ordered Sr1.5Ca1.5As2Bi (P-62m, #189) / r²SCANh / theoretical smallest valence-to-conduction band gap at the same k-point: 1.250 eV
ZrPd2Cu (I4/mmm) / EAM (force field) (remark: doubtful: it relaxed to a cell whose proportions differ from the given one's by over 8%; without LO-TO splitting) / highest-frequency Γ mode without LO–TO splitting: 227 cm-1
Au2Pt7Cu5W2 (I-42m, #121) / PET-OMat-S (machine-learned potential) / Voigt–Reuss–Hill shear modulus: 51.20 GPa / VRH-averaged elastic modulus E: 141.6 GPa / C11: 296.8 GPa / C12: 149.8 GPa / C13: 167.9 GPa / C33: 244.9 GPa
FeMnNi2 (Pmm2, #25) / vdW-DF-cx (remark: doubtful: it includes the strain energy of another functional's geometry) / relative energy vs. Pmmm ordering: 59.04 meV/atom
scandium monophosphide (Fm-3m, #225), in the GaP lattice / LDA+SOC / D(E) averaged from about 0.2 eV below to about 0.2 eV above E_F: 0.137 states/eV per atom
TiRh3 (Pm-3m), +2.4% biaxial strain in the (110) plane / r²SCAN / theoretical VBM–CBM gap: 0.00 eV; vs measured: unstrained TiRh3 (Pm-3m): band gap = 0 eV (a metal, no gap)
AgMnTiTe4 (Imma) / GGA-PBEsol / magnetization M: 0.00 μB/atom
CrCoPt2 (P4/mmm) / HSE / D(E) averaged from about 0.2 eV below to about 0.2 eV above E_F: 0.503 states/eV per atom / electron spin polarization in an energy window around E_F: 32.04 % / maximum site-projected spin moment: 3.451 Bohr magnetons
Bi2ZnZr6 (P-62m, #189) / DFT-LDA / D(E) averaged from about 0.2 eV below to about 0.2 eV above E_F: 0.607 states/eV per atom
ZnPb2S2Se (Cmc2_1, #36), -1% (001) biaxial strain / r²SCAN / maximum distance from Pb to its first-shell neighbors: 3.572 angstrom / strain component in the direction normal to (001): 0.776 %
C5H4N2O2 (P2_1/m, #11) / r²SCAN+D3(BJ)-ATM / mean atomic volume: 9.6 A^3/atom; vs measured: volume = 10.17 Å³/atom (293 K, diffraction)
TlIBr6 (R-3m) / WC / ΔE_f: -0.36 eV/atom
SnCdSi2O6 (R-3, #148) / HSE (remark: doubtful: it includes the strain energy of another functional's geometry) / ΔE_f: -2.06 eV/atom
Na2BaGeSSe3 (P1, #1) / SevenNet-l3i5+D3(BJ) (machine-learned potential) / ΔE_f: -1.19 eV/atom
WSe2 (P21/m) / r²SCAN+D3(BJ) / mean distance between the tungsten site and the 2 closest atoms: 2.506 angstrom
Fe5Co6Ga (Cmmm), +1.5% shear strain between [001] and [010] / r²SCAN / D(E) averaged from about 0.4 eV below to about 0.4 eV above E_F: 0.274 states/eV per atom / electron spin polarization in an energy window around E_F: 9.14 % / maximum site-projected spin moment: 3.093 Bohr magnetons / energy relative to the unstrained structure: 1.192 meV/atom / shearing stress: 2.226 GPa
Sn2Pd2YCa (P-3m1, #164) / HSE / D(E) averaged from about 0.2 eV below to about 0.2 eV above E_F: 0.388 states/eV per atom
CoPt2Pd (P4/mmm) / WC / magnetization M: 0.69 μB/atom
LaHgPb (P63mc), on the lattice of EuHgPb / HISS / D(E) averaged from about 0.2 eV below to about 0.2 eV above E_F: 0.743 states/eV per atom
CuAg9 (C2/m, #12), under an applied pressure of 8 GPa / GFN1-xTB (tight binding) / mean atomic volume: 17.4 A^3/atom
CoTi2 (I4/mcm, #140) / DFT-LDA (remark: doubtful: it includes the strain energy of another functional's geometry) / ΔE_f: -0.28 eV/atom
silicon(IV) oxide (P6_322, #182), uniaxial strain ∥ [0001]: -0.8% / PET-OMat-S (machine-learned potential) / energy relative to the unstrained structure: 0.654 meV/atom / uniaxial stress (tension positive): -1.653 GPa
TiCaSiGeO7 (P1, #1) / TPSS / theoretical smallest valence-to-conduction band gap at the same k-point: 3.323 eV
FeLa2BaS5 (I4/mcm, #140), treated as non-magnetic / r²SCAN / ΔE relative to the FM-initialized calculation: 1714 meV per Fe atom
MgIn2Se4 (I-4) / GGA-PBEsol / bulk modulus K: 29 GPa
HgCa2C3N6 (C2/m, #12) / GGA-PBEsol / hole effective mass (harmonic mean over directions): 0.874 m_e
Ti4Nb5 (P-3m1) / SG4 / D(E) averaged from about 0.2 eV below to about 0.2 eV above E_F: 1.890 states/eV per atom
ordered In0.5Ga0.5P0.5Sb0.5 (R3m, #160), uniaxial strain ∥ [11-20]: +1.5% / r²SCAN / average strain perpendicular to the loading direction: -0.359 %
PtTiSr2O6 (P4/mbm, #127) / r²SCAN / effective mass of electrons: 3.95 m_e
ordered Mo0.5W0.5S1.75Te0.25 (P3m1, #156) / rev-vdW-DF2 / mean atomic volume: 18.8 A^3/atom
ordered Mg0.5Zn0.5TeO4 (P2, #3), in the MgZnW2O8 lattice / GGA-PBEsol / low-frequency dielectric constant: 12.0
cubic BaTiO3 (Pm-3m), at 4 GPa / optB88-vdW / effective mass of electrons: 0.57 m_e; vs measured: BaTiO3 (P4mm): electron mass = 6.5 m_e (n-type)